r²SCAN gives MoP (space group I41md) a highest phonon frequency ω_max of 440 1/cm, an average phonon frequency of 276 1/cm, a Debye temperature θD from the average phonon frequency of 529 K, a widest phononic band gap of 63 1/cm, a zero-point energy correction of 51.3 meV per atom and a specific heat capacity at constant volume cV (T = 298 K) of 0.335 J/(g K). Experiment gives MoP (hexagonal WC-type, P-6m2) a Debye temperature of 573 K (single crystal, calorimetric, specific heat).